Crystal, Space group, Case, Method, Remark, Result, expt.
defect chalcopyrite manganese gallium selenide, -, -, HSE, without LO-TO splitting, highest-frequency Γ mode without LO–TO splitting 249 1/cm, "highest zone-centre phonon = 255.3 cm⁻¹ (single crystal, 295 K, polarised Raman)"
Ba3Mg2Cu2P4, "P-3m1, no. 164", with the lattice vectors of Ba3Mg2Cu2As4, r²SCAN, -, lowest zone-centre optic mode frequency (negative when imaginary) 47.02 1/cm, -
anatase-type ZrO2, I41/amd, at 8 GPa, HSE, -, V/N 13.7 Å³ per atom, ZrO2 (P21/c) at ambient pressure: volume = 11.74 Å³/atom (diffraction)
Mo3RhPt2, "P4/mmm, no. 123", with the lattice vectors of Ta3RhPt2, HSE, -, theoretical band gap 0.00 eV, -
CaZn2PBr3, "Pm, no. 6", -, DD-PBE0, -, "theoretical direct gap E_g,dir 3.419 eV", -
Pt3Al, "Pm-3m, no. 221", -1.2% (001) biaxial strain, WC, -, electronic density of states near the Fermi level (within about 0.2 eV) 0.656 states/eV per atom; Fermi velocity averaged over the Fermi surface 3.879 10⁵ m/s, -
Li2O, Pnma, +0.8% uniaxial strain along [100], LC-ωPBE, -, theoretical band gap 13.23 eV, unstrained Li2O (Fm-3m): band gap = 8.0 eV (single crystal)
AuPS2, "Cm, no. 8", -, HSE12, -, theoretical band gap 1.20 eV, -
V3Cu5, "Amm2, no. 38", -, PET-OMat-S (machine-learned potential), -, V/N 12.5 Å³ per atom, -
MgScTiCSn, "Pmmm, no. 47", uniaxial strain ε = +1.5% along [010], SOGGA, -, theoretical band gap 0.00 eV, -
MgAl2Te4, P-42m, -, PET-OMat-S (machine-learned potential), without LO-TO splitting, highest-frequency Γ mode without LO–TO splitting 349 1/cm, -
K2PCl5, "I4mm, no. 107", -, GGA-PBEsol, without LO-TO splitting, highest-frequency Γ mode without LO–TO splitting 480 1/cm, -
Al2CS, P-4m2, -, r²SCAN, -, unit-cell parameter a 3.441 Å; lattice parameter c 5.124 Å; crystal density 2.684 g/cm³; mean nearest-neighbor separation 2.066 Å, -
CoPt2Pd, "P4/mmm, no. 123", -, EAM (force field), -, lowest zone-centre optic mode frequency (negative when imaginary) 78.00 1/cm, -
Ge4Si3C, "Pm, no. 6", -1.2% (100) biaxial strain, PET-OMat-S (machine-learned potential), -, elastic strain energy 3.211 meV per atom; mean in-plane normal stress in the tension-positive convention -2.225 GPa, -
Au2InGaTe4, "I-4, no. 82", at 8 GPa, rev-vdW-DF2, -, V/N 28.9 Å³ per atom, -